Computed values

Sn2Ge2SeS3 [Pm, monoclinic] by r2SCAN, averaged at 300 K, over all directions → mean hole mass 0.43 mₑ
chromium tetraboride [Immm, orthorhombic] by Meep, on r2SCAN → wire-grid extinction ratio at 365 nm 41.8 dB, wire-grid transmittance at 365 nm 62 %
Li3Zr4Pt4In3Sn [R3m] by r2SCAN+rVV10 → bulk modulus 137 GPa
β-beryllium monoxide by r2SCAN → shear modulus 140 GPa, Young's modulus 344 GPa [expt.: BeO (P63mc): shear modulus = 168 GPa (isotropic average of measured elastic constants), Young's modulus = 380 GPa (reference value at or below room temperature)]
phosphorus nitride imide [P212121, orthorhombic] by r2SCAN+rVV10 → net moment 0.00 μB per atom
Fe2CoAs2P4 [P-1] by r2SCAN → energy of formation -0.36 eV per atom
TiWO5 [P4/nmm, tetragonal] by HSE06 (remark: without LO-TO splitting) → top optical phonon 1042 cm⁻¹
Ta3W2B12 [R-3m, rhombohedral] by r2SCAN → energy of formation -0.50 eV per atom